DFT results

GaAl5P6 (space group Pm, No. 6) / GGA-PBEsol / calculated smallest direct gap 1.453 eV
hexagonal Y2O3 (space group P-3m1, No. 164), -1% (10-10) biaxial strain / LDA / calculated smallest direct gap 4.644 eV; vs measured: unstrained Y2O3 (cubic, Ia-3): band gap = 5.6 eV
PbZnTe2 (space group P-4m2) / HSE / calculated smallest direct gap 1.782 eV
Al8Te3Se3S2 (space group Pm) / PBE0@PBE / calculated smallest direct gap 2.242 eV
Sr3BAsO3 (space group P63/mmc) / HSE06@PBE / calculated smallest direct gap 2.802 eV
Al4AsP3 (space group P-43m, No. 215) / PBE+SOC / calculated smallest direct gap 1.212 eV
ZrSn2SiO8 (space group Cmm2, No. 35) / HSE06@PBE / calculated smallest direct gap 3.820 eV
BaSnS2 (space group P2_1/c, No. 14), +2% [010] uniaxial strain, lateral dimensions fixed / HSE06@PBE / calculated smallest direct gap 2.304 eV; vs measured: unstrained BaSnS2 (monoclinic, P21/c): band gap = 2.4 eV
GeSiO4 (space group C2, No. 5) / PBE+D3 / calculated smallest direct gap 4.139 eV
rock-salt ScN (space group Fm-3m), -3% biaxial strain in the (001) plane / B3LYP / calculated smallest direct gap 2.253 eV; vs measured: unstrained ScN (rock-salt, Fm-3m): smallest direct gap = 2.1 eV
WTe2, sheet, +0.75% biaxial strain in its plane / HSE06@PBE (remark: doubtful: the step to a band edge, which was taken from another method's bands, may not hold here) / calculated smallest direct gap 1.514 eV
Ca5CdO6 (space group Cm), +1.5% uniaxial strain along [100], other dimensions held / PBE0+D4 / calculated smallest direct gap 4.583 eV
Mg2HfPbO6 (space group Amm2, No. 38) / GW (G0W0 from PBE) / calculated smallest direct gap 2.132 eV
matlockite (PbFCl), pressurized to 4 GPa / revPBE / calculated smallest direct gap 3.630 eV; vs measured: PbFCl (P4/nmm) at ambient pressure: optical gap = 4.59 eV (single crystal, transmission edge)
SnGeSSe (space group Pm) / PBE0@PBE / calculated smallest direct gap 1.865 eV
PbO, nanosheet, +2.4% in-plane uniaxial strain perpendicular to the shortest lattice vector, other dimensions fixed / r²SCAN / calculated smallest direct gap 3.275 eV
TiO2(B), uniaxial [010] strain of -1% / LDA / calculated smallest direct gap 2.879 eV; vs measured: unstrained TiO2 (anatase, I41/amd): smallest direct gap = 3.98 eV (experiment quoted from earlier work)
tetragonal perovskite PbTiO3 / r2SCANh / calculated smallest direct gap 3.381 eV
In3AlP2As2 (space group Cm, No. 8), +1% (001) biaxial strain / GGA-PBEsol / calculated smallest direct gap 0.488 eV
K2TaNbO6 (space group Fm-3m, No. 225) / GGA-PBE / calculated smallest direct gap 1.806 eV
orthorhombic tridymite (SiO2) (space group C222_1, No. 20) / PBE+D3 / calculated smallest direct gap 5.575 eV; vs measured: SiO2 (P42/mnm): optical gap = 8.75 eV (single crystal, 290 K, optical absorption threshold)
Ga7AlP2As6 (space group R3) / HSEsol / calculated smallest direct gap 0.246 eV
Ga2AlPAs2 (space group I-4m2, No. 119) / HSE06@PBE / calculated smallest direct gap 2.143 eV
Y2InAlN4 (space group P3m1, No. 156) / GW (G0W0 from PBE) / calculated smallest direct gap 1.837 eV